crystal & space group & case & lab value & theory & remark & result \\
\hline
Ba2BiTaO6 & R-3 & -1% biaxial strain in the (0001) plane & - & vdW-DF2 & - & direction-averaged hole mass mh (harmonic mean) 0.474 m_0; energy relative to the unstrained structure 2.252 meV per atom; mean biaxial stress (tension positive) -2.113 GPa \\
BiGaPd₃S₂ & No. 166 & under biaxial strain of +3% in the (10-10) plane & - & DFT (PBE) & - & near-Fermi-level density of states (DOS, window half-width ≈ 0.2 eV) 0.428 states/eV per atom; energy relative to the unstrained structure 7.557 meV per atom; mean biaxial stress (tension positive) 2.072 GPa \\
Sr2HfRuO6 & I4/m & +1% biaxial strain in the (001) plane & - & DFT (PBE) & - & magnetic moment per atom 0.20 μB per atom \\
SnSi₄C₅ & No. 160 & - & - & DFT (PBE) & - & electron band mass 0.37 m_0 \\
Ti2ZrCN2 & P3m1 & -1% uniaxial strain along [1-100] & - & DFT (PBEsol) & - & calculated energy gap 0.00 eV \\
Fe₂Sr₂As₃ & No. 12 & - & - & DFT (PBE) & - & formation enthalpy -0.60 eV per atom \\
SnIn₃Cu₂ & No. 38 & P = 4.5 GPa & - & DFT (PBEsol) & - & calculated energy gap 0.00 eV \\
AlPtMo₃Nb₃ & No. 25 & - & - & DFT-LDA & - & calculated energy gap 0.00 eV \\
Sc₂Ge₂S₅ & No. 164 & - & - & DFT-LDA & - & electron band mass 0.36 m_0 \\
Ru₂PbBaO₆ & No. 44 & - & - & DFT-LDA & - & theoretical density 8.882 g/cm3; mean distance to the closest neighbouring atom 2.083 Å; cell parameter a 5.551 Å; lattice constant b 7.758 Å; cell parameter along the c axis 5.579 Å; Pb-site bond length averaged over the 12 nearest neighbours 2.773 Å \\
ZnCu & No. 221 & in the AuZn lattice & unstrained ZnCu (B2, Pm-3m): C12 110 GPa (single crystal, 298 K); unstrained ZnCu (Pm-3m): shear modulus 36.9 GPa (298 K, Hill average of single-crystal elastic constants, ultrasonic), C44 82.4 GPa (experiment), Poisson's ratio 0.356 (298 K, adiabatic, Hill average of single-crystal elastic constants, ultrasonic); unstrained ZnCu (bcc): Young's modulus 98.067 GPa (polycrystal); unstrained ZnCu (beta-brass, Pm-3m): C11 127.9 GPa (single crystal, 298 K, ultrasonic pulsing) & PET-OMat-S (machine-learned potential) & - & GH 11.90 GPa; Young's modulus (Voigt–Reuss–Hill average) 31.50 GPa; C11 31.33 GPa; C12 29.01 GPa; C44 34.28 GPa; Poisson's ratio (Voigt–Reuss–Hill average) 0.324 \\
FeLaO₃ & No. 167 & initial symmetry R-3c & FeLaO3 (orthorhombic perovskite, Pnma): saturation moment per atom 0.0088 μB (single crystal, in a saturating field, weak ferromagnetic moment of canted antiferromagnet) & DFT (PBE) & - & magnetic moment per atom 0.64 μB per atom \\
CdMgSeTe & No. 25 & - & - & DFT (PBEsol) & without LO-TO splitting & ω_max(Γ) 263 cm⁻¹ \\
Hf2ZrCN2 & Imm2 & - & - & DFT (PBEsol) & - & near-Fermi-level density of states (DOS, window half-width ≈ 0.2 eV) 0.268 states/eV per atom \\
rutile SnO₂ & - & - & bulk modulus 218 GPa (rutile, K' fixed at 7) & r2SCAN meta-GGA & - & bulk elastic modulus 207 GPa \\
wurtzite GaP & - & - & GaP (P63mc): band gap 2.19 eV (nanostructure, film, 10 K, photoluminescence excitation) & GW (G0W0 from PBE) & - & calculated energy gap 1.90 eV \\
HfZr2TiS8 & P-42m & - & - & DFT (PBE) & doubtful & electron band mass 1.35 m_0 \\
Ag₄I₃Cl & No. 221 & - & - & DFT-LDA & - & bulk elastic modulus 59 GPa \\
NaBiTe2 & I41/amd & +6.75% shear strain between [110] and [001] & - & r2SCAN meta-GGA & doubtful: the cells may differ in a second way, such as a distortion that only some of them made, so their differences needn't come from the stated change & calculated energy gap 0.80 eV \\
Sn3SiO8 & P2/m & - & - & CHGNet 0.3.0 (machine-learned potential) & - & average volume per atom 11.4 Å³ per atom \\
SnZr₂SiO₈ & No. 47 & - & - & r2SCAN meta-GGA & - & direction-averaged hole mass mh (harmonic mean) 2.320 m_0 \\
B₆P & No. 166 & - & - & MACE-MPA-0 (machine-learned potential) & - & average volume per atom 9.0 Å³ per atom \\
Al₄Te₂SeS & No. 156 & - & - & PET-OMat-S+D3(BJ) (machine-learned potential) & - & formation enthalpy -0.48 eV per atom \\
Ga₃NO₃ & No. 176 & under biaxial strain of +0.5% in the (0001) plane & - & DFT (PBEsol) & - & εzz (z normal to the (0001) plane) -0.329 % \\